DFT results

orthorhombic ZrW₃ in Immm by EAM (force field) → VRH shear modulus G 116.4 GPa, E_Hill 301.0 GPa, polycrystalline Poisson's ratio ν (Hill average) 0.293, longitudinal wave speed cL in a polycrystal 5.018 km s⁻¹, vt (polycrystal) 2.717 km s⁻¹, ΘD (elastic) 351.6 K
tetragonal strontium thioaluminate in I422 by vdW-DF2 → VRH shear modulus G 22.09 GPa, E_Hill 55.11 GPa, elastic stiffness coefficient c11 53.45 GPa, elastic stiffness coefficient c12 24.56 GPa, elastic stiffness coefficient c13 17.46 GPa
orthorhombic Fe₃Zn in Immm by MACE-MPA-0 (machine-learned potential) → VRH shear modulus G 57.40 GPa, E_Hill 153.6 GPa, total energy with respect to the Fm-3m structure -9.63 meV per atom, polycrystalline Poisson's ratio ν (Hill average) 0.338, longitudinal wave speed cL in a polycrystal 5.467 km s⁻¹, vt (polycrystal) 2.702 km s⁻¹
cubic NaVN₂ in Fd-3m by PET-MAD-S 1.6 (machine-learned potential) → VRH shear modulus G 15.08 GPa, E_Hill 43.26 GPa, elastic stiffness coefficient c11 115.4 GPa, elastic stiffness coefficient c12 107.7 GPa, elastic stiffness coefficient c44 33.94 GPa, polycrystalline Poisson's ratio ν (Hill average) 0.435
cubic K₂MnFeC₆N₆ in Fm-3m by SevenNet-0 (machine-learned potential) → VRH shear modulus G 8.72 GPa, E_Hill 25.22 GPa, elastic stiffness coefficient c11 126.0 GPa, elastic stiffness coefficient c12 55.26 GPa, elastic stiffness coefficient c44 1.48 GPa, polycrystalline Poisson's ratio ν (Hill average) 0.447
Zr5Ga6 in Cmmm by PET-MAD-S 1.6 (machine-learned potential) → VRH shear modulus G 71.58 GPa, E_Hill 177.9 GPa, polycrystalline Poisson's ratio ν (Hill average) 0.242, longitudinal wave speed cL in a polycrystal 5.489 km s⁻¹, vt (polycrystal) 3.200 km s⁻¹, ΘD (elastic) 396.9 K
orthorhombic scandium tantalate in Cmmm by SevenNet-0 (machine-learned potential) → VRH shear modulus G 80.99 GPa, E_Hill 211.0 GPa, polycrystalline Poisson's ratio ν (Hill average) 0.303, longitudinal wave speed cL in a polycrystal 6.610 km s⁻¹, vt (polycrystal) 3.516 km s⁻¹, ΘD (elastic) 507.4 K
triclinic Co₃P₂O₈ in P-1 by r2SCAN → VRH shear modulus G 37.43 GPa, E_Hill 98.91 GPa, largest local spin magnetic moment μ_spin 2.640 Bohr magnetons, polycrystalline Poisson's ratio ν (Hill average) 0.321, longitudinal wave speed cL in a polycrystal 5.827 km s⁻¹, vt (polycrystal) 2.990 km s⁻¹; vs experiment: Co3P2O8 (P21/c): ordered moment = 3.77 μB (single crystal, for Co, 4.2 K, single-crystal neutron diffraction)